| compound | space group | system | method | remark | result | experiment |
|---|---|---|---|---|---|---|
| CuAl2Se4 | P-42m | - | mBEEF | - | cell volume per atom 23.8 Å³ per atom | - |
| C15 LaMg₂ | - | - | PBEsol | - | softest optical mode frequency at q = 0 (negative if unstable) 55.30 cm^-1 | - |
| AlPt₂SbZr₂ | I-42d | - | PBEsol | doubtful | electron effective mass m* 0.88 m_e | - |
| NbPd₂W | Pmmm | - | r2SCAN | - | electronic density of states near the Fermi level (within about 0.2 eV) 0.644 states/eV per atom; unscreened plasma energy averaged over polarisation directions 5.857 eV; direction-averaged ρλ 9.323 10⁻¹⁶ Ω m² | - |
| CaIr₂Zr | P4/mmm | - | PBEsol | - | bulk resistivity at room temperature 4.7 μΩ-cm | - |
| SnAgGe | F-43m | - | r²SCAN+rVV10 | doubtful | average vF 9.590 10⁵ m/s | - |
| NbTa₂W₃ | Cmmm | - | r2SCAN | - | cell length a 3.224 Å; lattice parameter b 4.603 Å; unit cell dimension c 13.57 Å; crystal density 16.60 g cm⁻³; mean nearest-neighbour (NN) spacing 2.775 Å | - |
| antifluorite Li₂Te | - | - | rev-vdW-DF2 | - | cell volume per atom 22.7 Å³ per atom | volume 22.93 Å³/atom (diffraction) |
| CoHf₂N | Cmcm | - | PET-OMat-S (machine-learned potential) | - | enthalpy of formation -1.00 eV per atom | - |
| Co₆GeSi | Fm-3m | - | HSE06 | - | electronic density of states near the Fermi level (within about 0.4 eV) 0.262 states/eV per atom; spin polarization near EF -1.26 %; highest Γ-point phonon frequency of the simulation cell 334.9 cm^-1; largest single-site spin moment (m_max) 1.791 Bohr magnetons; mixing enthalpy with respect to Pm-3m Co₃Ge and Pm-3m Co₃Si 5.048 meV/atom | - |
| Fe₅Hf | F-43m | - | PET-OMat-S (machine-learned potential) | - | enthalpy of formation -0.13 eV per atom | - |
| B2 AlCo | - | [001]–[110] shear strain: +3% | LDA | without LO-TO splitting | top zone-centre optical mode 375 cm^-1 | - |
| K2MnCl4Br2 | I4/mmm | +2.4% biaxial strain in the (001) plane, other dimensions held | LDA | - | largest single-site spin moment (m_max) 2.763 Bohr magnetons | - |
| CdClF₂Rb | P4mm | - | MS-PBEl | - | cell volume per atom 24.7 Å³ per atom | - |
| Zn2GaAl2 | I4/mmm | - | vdW-DF-cx | - | electronic density of states near the Fermi level (within about 0.2 eV) 0.316 states/eV per atom | - |
| HfO₆Sn₂ | P-31m | - | LDA+U | - | softest optical mode frequency at q = 0 (negative if unstable) 83.44 cm^-1 | - |